Computed values

Q: What does DFT-r2SCAN give for rhombohedral Cd$_{7}$S$_{2}$Te$_{5}$ (space group No. 160) (remark: without LO-TO splitting)?
A: The highest zone-center phonon is 279 cm-1.

Q: What does DFT-r2SCAN give for hexagonal titanium phosphide (space group No. 187) (remark: without LO-TO splitting)?
A: The highest zone-center phonon is 337 cm-1.

Experimentally, unstrained AgAlO2 (3-layer polytype, R-3m) has a highest zone-centre phonon of 711 cm⁻¹ (powder, Raman).
Task: estimate the r2SCAN+D4 result for delafossite silver aluminate (space group No. 166) (biaxial ε$_{∥}$ = +2.4%, (10-10) plane) (remark: without LO-TO splitting).
Answer: highest zone-center phonon 675 cm-1

Q: What does DFT-HSE06 give for Hg1 Sc2 Se2 Te2 (space group C2) (on the lattice of HgGa2Se2Te2) (remark: without LO-TO splitting)?
A: The highest zone-center phonon is 306 cm-1.

Task: estimate the DFT-PBEsol result for hexagonal Ba$_{2}$AgAuAs$_{2}$ (space group No. 187) (remark: without LO-TO splitting).
Answer: highest zone-center phonon 171 cm-1

Q: What does DFT-PBEsol give for rhombohedral Sc$_{2}$ZnGeO$_{6}$ (space group No. 148) (remark: without LO-TO splitting)?
A: The highest zone-center phonon is 681 cm-1.

Q: What does DFT-PBEsol give for W3Ru (space group Immm) (remark: without LO-TO splitting)?
A: The highest zone-center phonon is 214 cm-1.

Task: estimate the SevenNet-l3i5 (machine-learned potential) result for tetragonal Hf$_{2}$MnRh (space group No. 123) (-1.6% uniaxial strain parallel to [110]) (remark: without LO-TO splitting).
Answer: highest zone-center phonon 193 cm-1